DFT results

According to PET-MAD-S 1.6 (machine-learned potential), PbAu4P10 in #160 has a ΔHf of -0.16 eV/atom.
At the WC level, Pb2AlGaMn2 in #99 (remark: doubtful: it includes the strain energy of another functional's geometry) shows a ΔHf of 0.19 eV/atom.
According to LAK, NiCo2IrSi8 in #12 (remark: doubtful: it includes the strain energy of another functional's geometry) has a ΔHf of -0.27 eV/atom.
At the DFT (PBEsol) level, Al2GaP3 in #119 shows a ΔHf of -0.52 eV/atom.
At the PET-OMAD-S (machine-learned potential) level, 6H-carborundum shows a ΔHf of -0.27 eV/atom. In the lab, it shows a formation enthalpy of -65.2 kJ/mol, or -0.338 eV/atom (6H, 298 K).
According to PET-MAD-S 1.6 (machine-learned potential), AlAg in #166 (started as R-3m) has a ΔHf of -0.02 eV/atom.
At the PET-MAD-S 1.6 (machine-learned potential) level, Al2GaN3 in #156 (P3m1 order with 17% unlike pairs) shows a ΔHf of -1.32 eV/atom.
At the rev-vdW-DF2 level, orthorhombic cobalt ditelluride shows a ΔHf of -0.20 eV/atom. Measurements on it find a formation enthalpy of -19.5 kcal/mol (measured at 603-723 K, corrected to 298 K with estimated heat capacity change, emf cell).
According to DFT (r2SCAN), In2MgSiO6 in #87 (remark: doubtful: it includes the strain energy of another functional's geometry) has a ΔHf of -2.18 eV/atom.
According to PBE+D3(BJ), Mg2Sb2Te5 in #164 has a ΔHf of -0.44 eV/atom.
At the DFT (PBEsol) level, Ag3YSi2 in #191 shows a ΔHf of -0.15 eV/atom.
According to DFT (PBEsol), AuCr2 in #139 (remark: doubtful) has a ΔHf of 0.31 eV/atom.
According to DFT (r2SCAN), GaInPAs in #25 has a ΔHf of -0.41 eV/atom.
At the SevenNet-0 (machine-learned potential) level, SnCu2GeO6 in #146 shows a ΔHf of -1.12 eV/atom.
At the DFT (PBE) level, PtSi in Pm-3m shows a ΔHf of -0.21 eV/atom. Experimentally, PtSi (Pnma) has a formation enthalpy of -120 kJ/mol (298.15 K).
According to DFT (LDA), a freestanding sheet of TiPTe3 (remark: doubtful: it includes the strain energy of another functional's geometry) has a ΔHf of -0.22 eV/atom.